First-principles data

Within RS-DDH, the point defect V_Sc[0] in scandium tantalate (space group P2/m) (calculated in a cell of 24 atoms) is found to have a computed maximum gap around the Fermi energy of 3.190 eV, a computed energy gap between occupied and unoccupied states of 0.000 eV, a total magnetic moment per cell of 3 μB and a maximum local spin moment of 0.419 μB.

As₃HSr₅ (space group P6₃/mcm) was studied in WC, where its computed maximum gap around the Fermi energy equals 0.656 eV and its computed energy gap between occupied and unoccupied states equals 0.656 eV.

The point defect Hg_Zn (site 5 of 6) in STe₅Zn₆ (space group Pm) (on 1 of 12 sublattice sites) was studied in DFT (LDA), where its computed maximum gap around the Fermi energy equals 0.573 eV and its computed energy gap between occupied and unoccupied states equals 0.573 eV.

Experimentally, undoped SnS1.6Se0.4 (alloy, P-3m1) has an optical gap of 1.9 eV (300 K, piezoreflectance). Within RS-DDH, the point defect Se_S[0] (site 1 of 4) in S₈Se₂Sn₅ (space group P3̄m1) (calculated in a cell of 45 atoms) is found to have a computed maximum gap around the Fermi energy of 1.618 eV and a computed energy gap between occupied and unoccupied states of 1.618 eV.

The point defect Zn_In in lithium indium diphosphate (space group P2₁) (on 1 of 4 sublattice sites) was studied in DFT-PBEsol, where its computed maximum gap around the Fermi energy equals 4.212 eV and its computed energy gap between occupied and unoccupied states equals 0.000 eV.

Within DFT-HSE06, a neutral H interstitial in KLiRhF6 (space group P312) (27-atom cell) is found to have a computed maximum gap around the Fermi energy of 2.224 eV, a computed energy gap between occupied and unoccupied states of 0.101 eV, a total magnetic moment per cell of 2 μB and a maximum local spin moment of 0.685 μB.

The point defect Znᵢ[0] in Cd₂SSe₂Zn (space group Pm) (calculated in a cell of 48 atoms) was studied in B3PW91, where its computed maximum gap around the Fermi energy equals 1.423 eV and its computed energy gap between occupied and unoccupied states equals 1.423 eV.

Within CAM-B3LYP, the point defect v_O[0] (next to 1 V) in NbO₁₀VW₂ (space group P4mm) (calculated in a cell of 28 atoms) (remark: doubtful) is found to have a computed maximum gap around the Fermi energy of 3.744 eV.

Within GW (G0W0 from r2SCAN), Cd₅S₄Te₂Zn (space group P3m1) is found to have a computed maximum gap around the Fermi energy of 0.585 eV and a computed energy gap between occupied and unoccupied states of 0.585 eV.

Measurements on Si0.5Ge0.5 (alloy, amorphous) find an optical gap of 1.45 eV (film, hydrogenated a-Si,Ge:H, about 50 at.% Ge, glow discharge, Tauc plot). Within DFT (LDA), zinc-blende GeSi (space group F4̄3m) is found to have a computed maximum gap around the Fermi energy of 0.441 eV and a computed energy gap between occupied and unoccupied states of 0.441 eV.

Within SCAN+rVV10, the point defect Bi_Sb (next to 6 Te) in S₃Sb₄SeTe₂ (space group Cm) (on 1 of 12 sublattice sites) is found to have a computed maximum gap around the Fermi energy of 0.260 eV and a computed energy gap between occupied and unoccupied states of 0.260 eV.

Within MN15, the point defect Liᵢ[0] in CrF₆FeTl₂ (space group I4/mmm) (calculated in a cell of 30 atoms) (remark: doubtful) is found to have a computed maximum gap around the Fermi energy of 2.943 eV and a computed energy gap between occupied and unoccupied states of 0.000 eV.